DFT results

MACE-MPA-0 (machine-learned potential) predicts that Ti6CoGa2 (P-62m) (remark: without LO-TO splitting) has a top zone-centre optical mode of 201 1/cm.

Experimentally, Ru (P63/mmc) has a volume of 13.57 Å³/atom (diffraction). LDA predicts that ruthenium (Ru) (Fm-3m, #225) has an atomic volume of 13.2 A^3/atom.

HSE06 predicts that Bi2HoO4I (P4/mmm, #123) has a maximum local spin moment of 3.932 Bohr magnetons.

WC predicts that Sc2Ca3O6 (I4/mmm, #139) has an electron effective mass of 1.49 mₑ.

PBEsol gives Ta3Zr2CN4 (P3m1) an atomic volume of 11.3 A^3/atom.

r2SCAN+SOC predicts that Co2FeAl (Fm-3m) has a computed bandgap of 0.00 eV.

evGW@r2SCAN gives Y3AlTe6 (R-3) (at 1 GPa) a computed lowest direct band-gap energy E_dir of 2.102 eV.

In experiments on Cr2N (P-31m), the formation enthalpy is -126 kJ/mol, or -0.435 eV/atom (298 K). PET-OMat-S (machine-learned potential) predicts that dichromium nitride (Cr2N) (I41/amd, #141) has an E_form of -0.34 eV/atom.

PET-OMat-S (machine-learned potential) predicts that ordered Hf0.75Zr0.25Fe (P4/mmm, #123) (applied [110]–[001] shear of +3.38%) has a strain energy per atom of 3.436 meV per atom and a shear stress component of 2.098 GPa.

In the lab, Ga5CoU (P4/mmm) shows a volume of 17.24 Å³/atom (diffraction). r2SCAN predicts that Ga5CoU (P4/mmm, #123) has an atomic volume of 16.7 A^3/atom.

PBEsol gives Zn2HgCdTe4 (Cm, #8) an E_form of -0.30 eV/atom.

BEEF-vdW predicts that ordered Hf2.5Zr0.5C (C2, #5) (remark: doubtful: it includes the strain energy of another functional's geometry) has an E_form of -0.44 eV/atom.

r2SCAN gives Rh2NpGe2 (I4/mmm, #139) (biaxially strained by +1.5% in the (110) plane, cell otherwise fixed) a magnetic moment per atom of 0.87 μ_B/atom.

mTASK predicts that AlCuMg2S4 (I-42m, #121) (at the lattice parameters of Mg2CuAlSe4) (remark: doubtful) has a directionally averaged hole effective mass (harmonic mean) of 6.407 mₑ.

vdW-DF-cx gives sodium hexachloropalladate(IV) (Na2PdCl6) (R-3, #148) a single-crystal elastic constant C33 of 22.78 GPa, a single-crystal elastic constant C44 of 9.46 GPa and a polycrystalline Poisson's ratio ν (Hill average) of 0.314.

r2SCAN+rVV10 predicts that RuTiZrPb3O9 (Amm2, #38) (biaxially strained by +2.4% in the (100) plane, cell otherwise fixed) has a density of states N(E) averaged over approximately EF ± 0.4 eV of 0.120 states/eV per atom, a spin polarisation in the vicinity of the Fermi level of -91.13 %, a maximum local spin moment of 1.217 Bohr magnetons, a strain energy per atom of 13.96 meV per atom and an avg. in-plane stress (+ = tension) of 6.524 GPa.